DFT results

FeRuIrMgC (Pmmm) by r2SCAN (remark: not the ground state) → enthalpy of formation -0.05 eV/atom
VAu$_3$S$_3$Te (R3m) by SevenNet-l3i5 (machine-learned potential) → lowest zone-center optical phonon frequency (negative if imaginary) -28.04 cm^-1
orthorhombic BaSi$_2$, at 6 gigapascals by r2SCAN → a-axis length 8.572 angstrom, b lattice parameter 6.487 angstrom, c lattice constant 11.12 angstrom, ρ$_{calc}$ 4.157 g/cm3, average nearest-neighbor distance ⟨d$_{NN}$⟩ 2.665 angstrom, minimum first-shell distance around Ba 3.260 angstrom; vs experiment: BaSi2 (Pnma): a = 8.92, b = 6.75, c = 11.57 Å (diffraction, on the paper's own axes); BaSi2 (orthorhombic BaSi2 type, Pnma) at ambient pressure: density 3.54 g/cm³
ordered InTe$_{0.25}$S$_{0.75}$ (P2$_1$) by PBEsol (remark: doubtful: it relaxed to a cell whose proportions differ from the given one's by over 8%) → harmonic mean of the directional hole effective masses 0.373 m₀, relative energy vs. Pm ordering 2.118 meV/atom
Pt$_3$SnS$_8$ (C2/m) by rev-vdW-DF2 → harmonic mean of the directional hole effective masses 0.745 m₀
Cs3K2AuAs2 (R-3m) by PET-OMat-S (machine-learned potential) → lowest zone-center optical phonon frequency (negative if imaginary) 28.68 cm^-1
C7H3ClN2O2 (P-1), +1.6% uniaxial strain along [010] by HSE06+D3 → maximum first-shell O–neighbour separation r$_{max}$ 1.221 angstrom
Mo$_4$W$_2$Nb (C2/m), at 12 gigapascals by SOGGA → DOS near E$_F$ (about ±0.2 eV) 0.476 states/eV per atom
GaRh$_4$Ge$_3$ (R3) by PBEsol → V/N 14.1 Å³ per atom
MgCd$_3$S$_2$Te$_2$ (Pmm2), biaxial ε$_∥$ = -1.6%, (100) plane by BLYP+D3 → V/N 28.8 Å³ per atom
CeCs$_2$Cl$_6$ (P$\bar{3}$m1) by PET-OMat-S (machine-learned potential) → enthalpy of formation -2.25 eV/atom; vs experiment: CeCs2Cl6 (phase not stated): formation enthalpy -2.2733 eV/atom (298 K)
SrMg2Zn2 (I4/mmm) by PBEsol → DOS near E$_F$ (about ±0.2 eV) 0.586 states/eV per atom
zinc-blende BN, biaxial ε$_∥$ = -1%, (111) plane by GFN1-xTB (tight binding) → V/N 5.8 Å³ per atom; vs experiment: unstrained BN (F-43m): volume 5.91 Å³/atom (diffraction)
pyrite-type PtO$_2$ by PET-OMAD-S (machine-learned potential) → V/N 9.8 Å³ per atom
AlAgSiS$_4$ (C2) by HSE06 → mean bond length between the Si site and its 4 nearest neighbours 2.138 angstrom
Fe$_2$ScY$_5$O$_2$ (Amm2) by SOGGA (remark: doubtful: it includes the strain energy of another functional's geometry) → enthalpy of formation -1.16 eV/atom
HgZn$_3$Pt$_4$Zr$_8$ (Immm) by PBEsol → DOS near E$_F$ (about ±0.4 eV) 0.960 states/eV per atom
Mg4SSe2Te (C222), C222 order by r2SCAN → CBM effective mass 0.24 m₀
Pt$_6$Sc$_2$B (Fm$\bar{3}$m) by WC → DOS near E$_F$ (about ±0.2 eV) 0.714 states/eV per atom
Mn2FePtNi8 (Cm), -0.8% biaxial strain in the (100) plane by PBEsol → V/N 11.1 Å³ per atom
USbSe (P4/nmm) by PBEsol+SOC → DOS near E$_F$ (about ±0.2 eV) 1.498 states/eV per atom, maximum local spin moment 1.931 μ_B, largest magnitude of the atomic orbital moment μ$_L$ 2.575 μ_B; vs experiment: ordered moment 1.5 μB (ZrSiS type, for U)
AuCa$_2$O$_2$Cl (R$\bar{3}$m), biaxial ε$_∥$ = -1%, (0001) plane by LDA → strain energy 1.521 meV/atom, average in-plane stress (tensile positive) -1.391 GPa
PtVTe$_4$ (P2/m) by PBEsol+DMFT → maximum dynamically screened moment of a d shell in the paramagnetic state 2.028 μ_B, largest equal-time local magnetic moment of any d shell 2.538 μ_B
V5In4 (I4/mmm) by optB88-vdW → DOS near E$_F$ (about ±0.2 eV) 0.644 states/eV per atom
V$_2$HfSe$_6$ (C2/m) by rev-vdW-DF2 → DOS near E$_F$ (about ±0.2 eV) 0.475 states/eV per atom, spin polarization P close to the Fermi level 34.47 %, maximum local spin moment 0.976 μ_B
SnLa$_3$Mg$_2$ (Cmmm), uniaxial ε_[010] = +2.4%, ε$_⊥$ = 0 by PBEsol → calculated VBM–CBM gap 0.00 eV
ordered Ba$_{0.25}$Sr$_{0.75}$O (Cmmm) by r2SCAN (remark: doubtful) → CBM effective mass 0.53 m₀
In$_3$Ag$_5$ (C2/m) by r2SCAN (remark: doubtful: the cells may differ in a second way, such as a distortion that only some of them made, so their differences needn't come from the stated change) → DOS near E$_F$ (about ±0.2 eV) 0.279 states/eV per atom
InAg$_7$ (Fm$\bar{3}$m) by rVV10 → DOS near E$_F$ (about ±0.2 eV) 0.205 states/eV per atom
Pb$_5$SrSe$_6$ (C2/m) by r2SCAN → CBM effective mass 0.20 m₀
Zr$_4$LiC$_2$Bi (P$\bar{6}$m2) by SOGGA → DOS near E$_F$ (about ±0.2 eV) 0.592 states/eV per atom
SiSe$_2$ (P6$_3$/mmc) by r²SCAN+D3(BJ) (remark: doubtful: it relaxed to a cell whose proportions differ from the given one's by over 8%) → enthalpy of formation 0.04 eV/atom; vs experiment: SiSe2 (phase not stated): formation enthalpy -177.6 kJ/mol (single crystal, 298.15 K, fluorine combustion calorimetry)